First-principles data

- cubic titanium dioxide [Fd-3m, no. 227]: PBE relative energy vs. the P3121 polymorph -2.10 meV atom⁻¹
- rhombohedral copper antimony disulfide [R3m, no. 160]: r2SCAN density of states N(E) averaged over approximately E_F ± 0.2 eV 0.547 states/eV per atom, average Fermi velocity 4.631 10⁵ m/s
- TaMo3S8 [Imm2], +3% biaxial strain in the (010) plane: rev-vdW-DF2 density of states N(E) averaged over approximately E_F ± 0.4 eV 0.275 states/eV per atom, E_strain 24.57 meV atom⁻¹, average in-plane stress (tensile positive) 7.136 GPa
- trigonal NiMoP2 [P-3m1, no. 164], +0.8% (0001) biaxial strain: PBEsol density of states N(E) averaged over approximately E_F ± 0.2 eV 0.278 states/eV per atom, E_strain 1.718 meV atom⁻¹, average in-plane stress (tensile positive) 2.659 GPa
- Ta2GeO2, sheet: PBEsol avg. NN distance r_NN 2.064 Å, vertical height h between the lowest and highest atoms 6.934 Å, a-axis length 3.012 Å, mean Ta-site bond distance (CN = 2) 1.886 Å
- orthorhombic Sn3HfO8 [Pmmm, no. 47], under 6 GPa: PBEsol cell volume per atom 10.6 Å3/atom
- RbInS2 [I4/mcm]: WC cell volume per atom 26.9 Å3/atom [observed: RbInS2 (C2/c): volume 29.33 Å³/atom (diffraction)]
- monoclinic Sn4CuAu3 [C2/m, no. 12]: r2SCAN theoretical band gap E_g 0.00 eV
- rhombohedral SnHfZn2O6 [R3, no. 146]: PBE (remark: without LO-TO splitting) highest Γ-point phonon frequency 691 1/cm
- Sr2CrHfO6 [Fm-3m]: r2SCAN magnetic moment 0.20 μ_B/atom
- trigonal ordered ZnSe0.75Te0.25 [P3m1, no. 156]: PBEsol a-axis length 4.058 Å, cell parameter along the c axis 13.34 Å, D_calc 5.466 g/cm^3, avg. NN distance r_NN 2.463 Å
- W4MnSi [P4/mcc]: PBE cell volume per atom 14.7 Å3/atom
- CoNiCuGa [F-43m]: RPBE cell volume per atom 12.3 Å3/atom
- hexagonal magnesium telluride [P6_422, no. 181]: PBE lowest optical-branch frequency at the BZ center (negative for an imaginary mode) 27.13 1/cm
- monoclinic ordered Ga1.5Al0.5O3 [Cm, no. 8], under uniaxial strain of +3.6% in the [100] direction: CHGNet 0.3.0 (machine-learned potential) cell volume per atom 10.7 Å3/atom
- tetragonal Ga3Ni9C [P4/mmm, no. 123]: PET-OMat-S (machine-learned potential) bulk elastic modulus 182 GPa
- L10 iron palladium [P4/mmm, no. 123], under 2.5 GPa: r2SCAN density of states N(E) averaged over approximately E_F ± 0.2 eV 0.603 states/eV per atom, average Fermi velocity 5.111 10⁵ m/s, spin polarization near the Fermi level -58.72 %, largest local spin magnetic moment μ_spin 3.211 Bohr magnetons [observed: FePd (P4/mmm) at ambient pressure: ordered moment 3.01 μB (for Fe, extrapolated from room temperature to 0 K, by neutron diffraction)]
- InAl2N3 [P3m1], on the lattice of GaAl2N3: PBE static dielectric constant ε_0 9.0
- TiC [P63mc]: r2SCAN cell volume per atom 11.1 Å3/atom [observed: TiC (Fm-3m): volume 10.13 Å³/atom (diffraction)]
- AlCuI4, sheet, both in-plane lattice constants changed by +0.5%: PBE+D3(BJ) EA 4.26 eV
- tetragonal ordered Sn0.5Ge0.5O [P4/nmm, no. 129], -0.8% (001) biaxial strain: HSE06@PBE theoretical band gap E_g 1.44 eV
- tetragonal MoTaC2 [P4/mmm, no. 123]: PBEsol (remark: without LO-TO splitting) highest Γ-point phonon frequency 613 1/cm
- orthorhombic In3GaSbBi3 [Pmm2, no. 25], under uniaxial strain of +1% in the [100] direction: vdW-DF-C09 cell volume per atom 28.7 Å3/atom
- hexagonal ordered Ru2Ge0.5Sn0.5 [P-6, no. 174]: PBE theoretical band gap E_g 0.00 eV
- monoclinic Mo4S4Se3Te [Pm, no. 6]: GW (G0W0@PBE) theoretical band gap E_g 1.12 eV
- Al2PAs [P-4m2]: RPBE ΔE relative to the R3m configuration -1.513 meV atom⁻¹
- monoclinic ZnCd3SSe3 [Pm, no. 6], +2.4% (001) biaxial strain: PBE0@PBE theoretical minimum direct band gap 2.023 eV
- rhombohedral CuPtOSe [R3m, no. 160], (10-10)-plane biaxial strain: -1.5%, cell clamped out of plane: PBEsol avg. NN distance r_NN 2.053 Å, shortest Cu–neighbor distance in the first coordination shell 1.967 Å, largest Cu–ligand distance in the first coordination shell 1.968 Å
- Co2GeSi [Pmn21]: PBEsol magnetic moment 0.10 μ_B/atom
- trigonal Zn2Hg2S3Se [P3m1, no. 156], +2.4% (11-20) biaxial strain: LDA E_strain 7.515 meV atom⁻¹, average in-plane stress (tensile positive) 2.332 GPa
- GaAlAs2 [P3m1], on the lattice of GaAlP2: GLLB-SC theoretical minimum direct band gap 2.341 eV
- tetragonal Hf3GeO8 [P-4m2, no. 115]: r2SCAN D_calc 9.480 g/cm^3, avg. NN distance r_NN 1.991 Å, a-axis length 3.498 Å, cell parameter along the c axis 10.54 Å, mean Ge-site bond distance (CN = 4) 1.950 Å